Calculated properties

[r2SCAN+rVV10] FeCo6 (space group C2/m): ΔHf = -0.1 eV per atom
[optB86b-vdW] 1T-zirconium disulphide: ΔHf = -1.6 eV per atom; vs observed: formation enthalpy -577.39 kJ/mol (α, 298 K)
[r2SCAN] hexagonal SrMg2Cu9 (space group P6_3/mmc, no. 194): ΔHf = -0.1 eV per atom
[r2SCAN] cubic FeIr (space group Pm-3m, no. 221): ΔHf = -0.2 eV per atom
[r2SCAN] orthorhombic Sc4HgS2 (space group Cmcm, no. 63): ΔHf = -1.4 eV per atom
[HSE06] monoclinic Ba4Ga2O7 (space group P2_1/c, no. 14): ΔHf = -2.5 eV per atom
[r2SCAN] cubic Nb3Sb (space group Pm-3n, no. 223): ΔHf = -0.4 eV per atom
[r2SCAN] tetragonal magnesium metaniobate (space group P4_2/mnm, no. 136): ΔHf = -3.0 eV per atom; vs observed: MgNb2O6 (Pbcn): formation enthalpy -2576 kJ/mol (powder, DSC heat of reaction of MgO with Nb2O5)
[r2SCAN] tetragonal ordered AlSb0.75As0.25 (space group I-42m, no. 121): ΔHf = -0.3 eV per atom
[HSE06] trigonal Ca5Ta4O15 (space group P-3c1, no. 165): ΔHf = -3.1 eV per atom
[rev-vdW-DF2] tetragonal RbCaSb (space group P4/nmm, no. 129): ΔHf = -0.9 eV per atom
[r2SCAN] Hf3SnC (space group Cmcm): ΔHf = -0.7 eV per atom
[r2SCAN] orthorhombic Mg3WN4 (space group Pmn2_1, no. 31): ΔHf = -1.1 eV per atom
[r2SCAN] orthorhombic LTON (space group I2_12_12_1, no. 24): ΔHf = -3.0 eV per atom
[HSE06+D3] cubic Sc3Al5O12 (space group Ia-3d, no. 230): ΔHf = -3.4 eV per atom
[r2SCAN] rhombohedral Er4C2O (space group R-3m, no. 166): ΔHf = -1.4 eV per atom
[r2SCAN] HoS (space group Fm-3m): ΔHf = -2.2 eV per atom
[r2SCANh] rhombohedral YBiO3 (space group R3c, no. 161): ΔHf = -2.5 eV per atom
[r2SCAN] tetragonal Cu8Be (space group I4/mmm, no. 139): ΔHf = 0.0 eV per atom
[r2SCANh] Li4Ca2MgSi2N6 (space group C2/m): ΔHf = -1.1 eV per atom
[r2SCAN] tetragonal Mn4Fe2Ga3 (space group I4/mmm, no. 139): ΔHf = -0.1 eV per atom
[r2SCAN] tetragonal LaRu2Si2 (space group I4/mmm, no. 139): ΔHf = -0.9 eV per atom
[r2SCAN] Fe2B7 (space group Pbam): ΔHf = -0.1 eV per atom
[r2SCAN+rVV10] orthorhombic MnIn2F6 (space group Imma, no. 74): ΔHf = -2.6 eV per atom